{"formula": "triclinic Ni5RhCo5", "sg": "P1, #1", "xc": "HSE06", "remark": "doubtful: it includes the strain energy of another functional's geometry", "mixing enthalpy with respect to P-1 Rh6Ni5 and P-1 Co6Ni5 [meV per atom]": -7.265}
{"formula": "InAl8", "sg": "I4/mmm", "case": "neutral In-on-Al antisite (next to 10 Al and 2 In), 27-atom cell", "xc": "vdW-DF2", "remark": "doubtful", "mean density of states in a window of roughly ±0.4 eV centred on E_F [states/eV per atom]": 0.453}
{"formula": "Ag3AuIn4O8", "sg": "R-3m", "xc": "SevenNet-l3i5+D3(BJ) (machine-learned potential)", "ΔE_f [eV/atom]": -1.07}
{"formula": "rhombohedral ZrYP2 (10-10) surface", "sg": "R-3m, #166", "case": "5.5 Å thin film", "xc": "r²SCAN+D3(BJ)", "computed E_g [eV]": 0.00}
{"formula": "hexagonal RhTiP (10-10) surface", "sg": "P-62m, #189", "case": "5.4 Å thin film", "xc": "vdW-DF-cx", "remark": "doubtful: it includes the strain energy of another functional's geometry", "E_surf [J/m^2]": 2.72}
{"formula": "monoclinic ordered HfS0.5Se1.25Te0.25", "sg": "Pm, #6", "case": "P_Se defect (site 5 of 5), 1-in-10 replacement", "xc": "HSE06+D3(BJ)", "computed occupied-unoccupied gap [eV]": 0.000}
{"formula": "orthorhombic Rh2MgSi (001) surface", "sg": "Cmcm, #63", "case": "10.5 Å thin film", "xc": "HISS", "remark": "doubtful", "workfunction [eV]": 3.82}
{"formula": "Li4Tl2ICl5", "sg": "I-42m", "xc": "HSE06", "Voigt–Reuss–Hill shear modulus [GPa]": 7.14, "polycrystalline Young's modulus (Hill) [GPa]": 18.97, "mixing enthalpy with respect to P-4m2 Li2TlI3 and P-4m2 Li2TlCl3 [meV per atom]": 27.73, "polycrystalline Poisson's ratio ν (Hill average)": 0.329, "aggregate compressional wave velocity V_P [km/s]": 2.646, "speed of sound (shear waves, polycrystal) [km/s]": 1.336}
{"formula": "orthorhombic Zn5Pt6Mn", "sg": "Cmmm, #65", "xc": "PBEsol", "remark": "not the ground state", "B_0 [GPa]": 202}
{"formula": "MgZnGa2Al2O8", "sg": "Imm2", "xc": "SevenNet-0 (machine-learned potential)", "cell volume per atom [Å^3/atom]": 10.3}
{"formula": "alpha-B2O3", "sg": "P3121", "case": "neutral F interstitial, 45-atom cell, B-rich", "xc": "r2SCAN", "formation energy [eV]": 0.96}
{"formula": "tetragonal AuRh2Y2 (100) surface", "sg": "P4/mbm, #127", "case": "3.6 Å thin film", "xc": "r2SCAN", "workfunction [eV]": 3.27}
{"formula": "monoclinic Zn5Au2Pd", "sg": "C2/m, #12", "case": "Ni_Pd defect, 1-in-4 replacement", "xc": "PBEsol", "substitutional energy [eV]": 0.79}
{"formula": "monoclinic silicon (010) surface", "sg": "C2/m, #12", "case": "film thickness: 7.7 Å, termination: H", "xc": "HISS", "computed E_g [eV]": 3.23, "experiment": "bulk Si (cubic, Fd-3m): band gap = 1.11 eV"}
{"formula": "CoPt2Cu2", "sg": "R-3m", "case": "(10-11) surface, 4.6 Å film", "xc": "MACE-MPA-0 (machine-learned potential)", "E_surf [J/m^2]": 1.71}
{"formula": "trigonal AlNbZrC", "sg": "P-3m1, #164", "case": "Si_Al defect, 1-in-8 replacement", "xc": "r2SCAN", "substitutional energy [eV]": -0.19}
{"formula": "wurtzite-stannite CdCu2SiS4", "case": "Te_Si defect, 1-in-4 replacement", "xc": "HSE06", "computed largest energy gap near the Fermi level [eV]": 1.373, "computed occupied-unoccupied gap [eV]": 1.373, "experiment": "undoped CdCu2SiS4 (Pmn21): optical gap = 2.52 eV (at an unstated temperature, by diffuse reflectance spectroscopy)"}
{"formula": "orthorhombic ZnHgMgS3 (100) surface", "sg": "Imm2, #44", "case": "7.9 Å thin film", "xc": "HSE06", "E_surf [J/m^2]": 0.39}
{"formula": "monoclinic ordered Cd0.8Hg0.2S0.4Se0.6", "sg": "Cm, #8", "xc": "r2SCAN", "ΔE_f [eV/atom]": -0.65}
{"formula": "monoclinic Sn2CaRb2Se4 (010) surface", "sg": "C2/m, #12", "case": "4.2 Å thin film", "xc": "r2SCAN", "E_surf [J/m^2]": 0.26}
{"formula": "orthorhombic Co8NbTa2Ti", "sg": "Pmm2, #25", "case": "neutral Ti_Ta defect (next to 12 Co, 2 Ta and 2 Ti), 24 atoms per supercell, pure elements as reference", "xc": "SevenNet-0 (machine-learned potential)", "formation energy [eV]": -0.29}
{"formula": "trigonal V2MnBaK2O8", "sg": "P-3m1, #164", "case": "neutral Ba_K defect, supercell of 28 atoms", "xc": "vdW-DF", "remark": "doubtful: the moment doesn't fit the electron count, so bands are partly filled on this k-mesh", "total magnetic moment per cell [Bohr magnetons]": 10.66, "maximum site-projected spin moment [Bohr magnetons]": 4.399}
{"formula": "orthorhombic Rh2V", "sg": "Fmmm, #69", "xc": "r2SCAN", "cell volume per atom [Å^3/atom]": 13.6}
{"formula": "tetragonal Ga4Pd3IrY2", "sg": "P-4m2, #115", "case": "Ag_Ir defect, 1-in-4 replacement", "xc": "LDA", "remark": "doubtful: it includes the strain energy of another functional's geometry", "substitutional energy [eV]": 0.90}
{"formula": "tetragonal Ga4V2Hf", "sg": "I4/mmm, #139", "xc": "r2SCAN", "computed E_g [eV]": 0.00, "experiment": "band gap = 0 eV (a metal, no gap)"}
{"formula": "tetragonal SnIn2Au4Sb (100) surface", "sg": "I4/mmm, #139", "case": "14.0 Å thin film", "xc": "r2SCAN", "workfunction [eV]": 4.32}
{"formula": "NaHSe", "sg": "Ama2", "xc": "PBEsol", "computed largest energy gap near the Fermi level [eV]": 2.483, "computed occupied-unoccupied gap [eV]": 2.483}
{"formula": "TaW3Se5Te3", "sg": "Pm", "case": "neutral Te vacancy (next to 3 W), 24-atom cell", "xc": "r2SCAN", "mean density of states in a window of roughly ±0.4 eV centred on E_F [states/eV per atom]": 0.320}
{"formula": "orthorhombic VTaO5", "sg": "Pnma, #62", "case": "Zn_V defect, 1-in-4 replacement", "xc": "r²SCAN+rVV10", "remark": "doubtful: the moment doesn't fit the electron count, so bands are partly filled on this k-mesh", "total magnetic moment per cell [Bohr magnetons]": 2.5, "maximum site-projected spin moment [Bohr magnetons]": 1.028}
{"formula": "trigonal ordered Hf0.25Zr0.75Zn2", "sg": "P3m1, #156", "case": "neutral V_Zr defect (next to 3 Hf, 12 Zn and 1 Zr), 36 atoms per supercell, pure elements as reference", "xc": "r²SCAN+D3(BJ)", "formation energy [eV]": 2.02}
{"formula": "monoclinic ordered Cd0.25Hg0.75Sn0.5Si0.5P2", "sg": "C2, #5", "xc": "PBE0", "remark": "doubtful: it includes the strain energy of another functional's geometry", "mixing enthalpy with respect to Ama2 Hg2SnSiP4 and Ama2 Cd2SnSiP4 [meV per atom]": 0.571}
{"formula": "rhombohedral SnPd4Sc2Mg", "sg": "R-3m, #166", "xc": "HSE06", "computed E_g [eV]": 0.00}